## orthorhombic Si2Ge3C [Imm2, orthorhombic]
revTPSS results
DOS within ~0.4 eV of E_F: 0.058 states/eV per atom

## In6SbAs5 [Cm]
GGA-PBEsol results
DOS within ~0.4 eV of E_F: 0.085 states/eV per atom

## monoclinic copper germanium telluride [Cm, monoclinic]
r²SCAN results
DOS within ~0.4 eV of E_F: 0.199 states/eV per atom

## Sn7Ge3PbSi [P3m1]
HSE results
DOS within ~0.4 eV of E_F: 0.049 states/eV per atom

## rhombohedral Ca2CuPt3 [R-3m, rhombohedral]
HSE results
DOS within ~0.4 eV of E_F: 0.384 states/eV per atom

## hexagonal MgRh6Si4 [P-6m2, hexagonal]
GGA-PBEsol results
DOS within ~0.4 eV of E_F: 0.374 states/eV per atom
G_Hill: 83.91 GPa
E_VRH: 222.9 GPa
elastic constant C11: 321.0 GPa
elastic constant C12: 153.6 GPa
elastic constant C13: 180.2 GPa

## monoclinic Sc2CoRu2Ir [C2/m, monoclinic]
HSE results
DOS within ~0.4 eV of E_F: 0.469 states/eV per atom
spin polarization around the Fermi energy: 3.33 %
highest Γ-point phonon frequency of the simulation cell: 331.1 cm^-1
highest spin moment of any atom: 2.009 μB

## monoclinic Fe3Pt6MnNi2 [C2/m, monoclinic]
GGA-PBEsol results
remark: not the ground state
DOS within ~0.4 eV of E_F: 0.978 states/eV per atom
spin polarization around the Fermi energy: -26.89 %
G_Hill: 101.8 GPa
E_VRH: 266.2 GPa
highest Γ-point phonon frequency of the simulation cell: 253.2 cm^-1
highest spin moment of any atom: 3.474 μB

## monoclinic niobium disilicide [P2_1/m, monoclinic]
GGA-PBEsol results
DOS within ~0.4 eV of E_F: 0.402 states/eV per atom

## orthorhombic GdIr3Pt2 [Cmmm, orthorhombic]
r2SCAN+SOC results
DOS within ~0.4 eV of E_F: 0.765 states/eV per atom
highest spin moment of any atom: 6.752 μB
magnitude of the largest atomic orbital magnetic moment: 0.010 μB

## NaLiNi2O4 [P-1]
WC results
remark: doubtful
DOS within ~0.4 eV of E_F: 0.434 states/eV per atom
spin polarization around the Fermi energy: 68.42 %
highest spin moment of any atom: 1.194 μB

## Pb3C2Ge [Cm]
r²SCAN results
DOS within ~0.4 eV of E_F: 0.163 states/eV per atom

## Al4PtNi [P2/m]
HSE results
DOS within ~0.4 eV of E_F: 0.266 states/eV per atom

## AlB2-type MnB2 [P6/mmm], -0.75% uniaxial strain along [1-100]
HSE results
DOS within ~0.4 eV of E_F: 0.086 states/eV per atom
highest Γ-point phonon frequency of the simulation cell: 944.1 cm^-1
highest spin moment of any atom: 3.602 μB
strain energy: 0.687 meV/atom
uniaxial stress (+ tensile, − compressive): -3.653 GPa
observed: unstrained MnB2 (P6/mmm): ordered moment = 2.6 μB (powder, for Mn, neutron diffraction)

## monoclinic Nb10CoRh [C2/m, monoclinic], under biaxial strain of +1.5% in the (100) plane
r²SCAN results
DOS within ~0.4 eV of E_F: 0.919 states/eV per atom
strain energy: 5.933 meV/atom
mean in-plane normal stress in the tension-positive convention: 3.793 GPa

## monoclinic Mg3Pt6CoNi2 [C2/m, monoclinic]
GGA-PBEsol results
DOS within ~0.4 eV of E_F: 0.840 states/eV per atom
spin polarization around the Fermi energy: -32.00 %
G_Hill: 81.88 GPa
E_VRH: 214.3 GPa
highest Γ-point phonon frequency of the simulation cell: 369.2 cm^-1
highest spin moment of any atom: 1.865 μB